pyrochlore LHO by r²SCAN (remark: the highest polar mode's) → TO phonon at Γ 495 cm⁻¹
Cd4P2I3 [Pbca, no. 61] by PBE+D3 → volume 29 Å³ per atom [expt.: volume 28.83 Å³/atom (diffraction)]
D022 vanadium trialuminide by BLYP → net moment 0.0 μB per atom
Tl [P63/mmc] by optB86b-vdW → lattice constant a 3.512 Å, lattice constant c 5.558 Å [expt.: a = 3.46 Å (hex)]